First-principles data

| crystal | symmetry | system | lab value | functional | result |
|---|---|---|---|---|---|
| InGaBAl3P6 | Cm, monoclinic | - | - | GGA-PBEsol | average distance d_avg from Ga to the 4 nearest atoms 2.324 Å; average distance d_avg from B to the 4 nearest atoms 2.098 Å |
| Cu2TlSe2(100) slab | I4/mmm, tetragonal | 3.8 Å film | - | GGA-PBE | electronic density of states near the Fermi level (within about 0.2 eV) 0.321 states/eV per atom |
| beta-V2O5 | - | 2D form, 2 layers | bulk V2O5 (orthorhombic layered (Pmmn)): optical gap 2.3 eV (single crystal, 300 K, transmission EELS) | PBE+D3(BJ) | calculated energy band gap 1.52 eV |
| Sr2CuO2Br2(100) slab | I4/mmm, tetragonal | 10.0 Å film | - | GGA-PBE | E_vac − EF 3.73 eV |
| ordered Mg0.25Cd0.75 | Pm-3m, cubic | - | - | GGA-PBE | a-axis lattice constant 4.456 Å; density ρ 6.787 g/cc; mean NN distance 3.151 Å; minimum atomic pair distance r_min 3.151 Å |
| B2NP | R3m, rhombohedral | - | - | PET-MAD-S 1.6 (machine-learned potential) | cell volume per atom 8.8 Å3/atom |
| IrO2 | P42/mnm | - | formation enthalpy -57.4 kcal/mol, or -0.83 eV/atom (298 K) | GGA-PBE | enthalpy of formation -0.80 eV/atom |
| Ti2HfCN2 | Imm2, orthorhombic | - | - | PET-MAD-S 1.6 (machine-learned potential) | cell volume per atom 10.6 Å3/atom |